Formula & Symmetry & Functional & Volume [Å³ per atom] & measured \\
\hline
alpha-Zn$_3$(PO$_4$)$_2$ & - & HSE06 & 13.4 & volume 12.80 Å³/atom (diffraction) \\
BaPd$_3$Sb$_2$ & C2/m, no. 12 & r2SCAN+rVV10 & 23.1 & - \\
MnCuSb2 & P-3m1 & r2SCAN & 20.2 & - \\
MnP-type RhAs & - & r2SCAN+rVV10 & 15.4 & volume 15.09 Å³/atom (diffraction) \\
Tm$_2$PtN$_2$ & I4/mmm, no. 139 & HSE06 & 14.2 & - \\
ZnGaPS & R3m, no. 160 & HSEsol & 19.7 & - \\
SrNd2O4 & Fd-3m & r2SCAN & 18.7 & - \\
Ti$_4$NiSb$_2$ & I4/mcm, no. 140 & r2SCAN & 18.5 & - \\
Zr$_4$ZnGa$_3$ & Imm2, no. 44 & r2SCAN & 19.2 & - \\
BaMg$_5$In$_2$ & Immm, no. 71 & r2SCAN & 27.6 & - \\
Pr8Ru3Ir2 & C2/m & r2SCAN & 29.2 & - \\
Mg$_2$Ga$_2$Se$_4$S & P-3m1, no. 164 & rev-vdW-DF2 & 22.9 & - \\
CdS & P63mc & HSE06 & 25.5 & CdS (F-43m): volume 24.81 Å³/atom (diffraction) \\
RbNa2HoBr6 & C2 & r2SCAN+rVV10 & 36.1 & - \\
Ti$_5$VC$_3$ & C2/m, no. 12 & r2SCAN & 12.8 & - \\
CsV$_3$O$_8$ & P2$_1$/m, no. 11 & r2SCAN+rVV10 & 14.2 & - \\
TaMn$_3$ & Fm-3m, no. 225 & r2SCAN & 14.9 & - \\
DyZr$_3$Ir$_2$ & Fd-3m, no. 227 & r2SCAN & 21.4 & - \\
Ti$_2$Pt$_3$ & Cmcm, no. 63 & r2SCAN & 15.6 & - \\
ZrMo2B2 & P4/mbm & r2SCAN & 12.4 & - \\
Sr5Bi2O2 & P4/mmm & HSE06 & 28.9 & - \\
K2Mg2Be3F12 & P213 & r2SCAN & 12.6 & volume 12.67 Å³/atom (diffraction) \\
Ca$_3$BiO$_6$ & R-3, no. 148 & r2SCAN & 15.2 & - \\
TiS$_2$ & Pnma, no. 62 & r2SCAN & 16.1 & TiS2 (C2/m): volume 39.12 Å³/atom (diffraction) \\